DFT results

formula & space group & case & method & remark & result & observed \\
\hline
rutile tungsten dioxide & - & - & PBE & - & density 10.56 g/cm³; mean distance to the nearest neighbour 1.984 Å; lattice constant a 5.008 Å; lattice constant c 2.707 Å; mean distance from the W site to its 6 nearest neighbours 2.036 Å & WO2 (P21/c): density 11.05 g/cm³ \\
T1-phase sodium niobate & - & - & MS2 & doubtful & mean electron effective mass 0.45 electron masses & - \\
Se (selenium) & C2/m & - & r2SCAN & doubtful & density of states within about 0.2 eV of the Fermi level 0.137 states/eV per atom & - \\
TiSnPb$_2$O$_6$ & P4mm & - & PBEsol & - & lattice constant a 3.992 Å; lattice constant c 8.174 Å; density 8.627 g/cm³; mean distance to the nearest neighbour 2.080 Å & - \\
Fe3Li & Pm-3m & - & WC & - & density of states within about 0.2 eV of the Fermi level 0.719 states/eV per atom; mean Fermi velocity 3.307 10⁵ m/s; spin polarisation near the Fermi level 10.87 %; largest spin moment on one atom 1.923 μB & - \\
ordered WS$_{1.5}$Se$_{0.5}$ & - & sheet, uniaxially strained by +1% along a shortest lattice vector & PBE0@PBE & doubtful & ionization potential 5.94 eV & - \\
CdCl2-type nickel chloride & - & P = 3 GPa & PBE+D3(BJ) & - & lowest optical phonon at the zone centre (negative if imaginary) 181.5 cm⁻¹ & - \\
ZrSe2 & P-3m1 & -2% uniaxial strain along [1-100] & GFN1-xTB (tight binding) & doubtful: it relaxed to a cell whose proportions differ from the given one's by over 8% & energy relative to the unstrained cell 2.215 meV/atom; uniaxial stress, positive in tension -1.454 GPa & - \\
ScBe$_5$ & P6/mmm & - & PBE & - & formation energy -0.19 eV per atom & - \\
Sr$_2$RhO$_4$ (distrontium rhodate) & I4/mmm & - & SevenNet-0 (machine-learned potential) & - & volume 14.2 Å³ per atom & - \\
NbRuPb$_2$O$_6$ & P4/mmm & - & MACE-MPA-0 (machine-learned potential) & - & lowest optical phonon at the zone centre (negative if imaginary) -96.21 cm⁻¹ & - \\
face-centered cubic cobalt & - & - & SevenNet-0 (machine-learned potential) & - & bulk modulus 123 GPa & bulk modulus 187 GPa (fcc) \\
graphane (CH) & P$\bar{3}$m1 & - & non-SCC DFTB (tight binding) & - & theoretical smallest direct gap 10.82 eV & - \\
Janus SnSSe & - & - & PBE+D3(BJ) & - & shear modulus (Hill average) 21.23 GPa; Young's modulus (Hill average) 52.98 GPa; elastic constant C11 113.1 GPa; elastic constant C12 30.72 GPa; elastic constant C13 15.54 GPa & - \\
fluorite-type CoSi2 & Fm-3m & -1.5% biaxial strain in the (001) plane & PBE & without LO-TO splitting & highest zone-center phonon frequency 342 cm⁻¹ & - \\
W$_2$Ba$_3$O$_9$ & R$\bar{3}$c & under +1.5% shear between [1$\bar{1}$00] and [0001] & LDA & - & mean distance to the nearest neighbour 2.076 Å; shortest distance from O to its first shell of neighbours 1.816 Å; longest distance from O to its first shell of neighbours 2.072 Å & - \\
cubic SRO & - & - & HSE06 & - & largest spin moment on one atom 1.376 μB & SrRuO3 (perovskite, Pnma): ordered moment 1.4 μB (for Ru, neutron diffraction) \\
ordered Ga$_{0.5}$Al$_{0.5}$P & P3m1 & - & LDA & - & volume 19.9 Å³ per atom & - \\
Sr3ZnHF7 & Amm2 & - & HSE06@PBE & - & theoretical smallest direct gap 4.221 eV & - \\
Si4C3Ge & P3m1 & - & rev-vdW-DF2 & - & lattice constant a 3.046 Å; lattice constant c 13.32 Å; density 3.429 g/cm³; mean distance to the nearest neighbour 1.956 Å & - \\
layered LiNiO2 & R-3m & +1.5% biaxial strain in the (0001) plane & PW91 & - & mean Fermi velocity 1.562 10⁵ m/s; spin polarisation near the Fermi level 99.99 %; largest spin moment on one atom 0.788 μB & - \\
Co$_4$MoTi & R$\bar{3}$m & - & WC & doubtful: it includes the strain energy of another functional's geometry & formation energy -0.15 eV per atom & - \\
Zn$_2$Y & Fd$\bar{3}$m & - & LDA & - & formation energy -0.39 eV per atom & Zn2Y (Imma): formation enthalpy -143.8 kJ/mol (powder, 298 K, zinc vapour pressure by dew point) \\
GaVC₂ & R3m, No. 160 & - & r2SCAN+rVV10 & - & theoretical band gap 0.58 eV & - \\